crystal  space group  case  experiment  theory  bulk modulus K [GPa]
TaRu3  Pm-3m  on the lattice of VRu3  -  HSE06 hybrid DFT  445
IrPt  R-3m  -  Ir0.5Pt0.5 (fcc solid solution, Fm-3m): bulk modulus 321 GPa (300 K, synchrotron XRD in diamond anvil cell)  GGA-PBEsol  339
Li2TeCl6  P-31c, no. 163  -  -  PET-OMat-S+D3(BJ) (machine-learned potential)  22
ordered AlAs0.25Sb0.75  I-42m, no. 121  -  -  PET-OMat-S (machine-learned potential)  52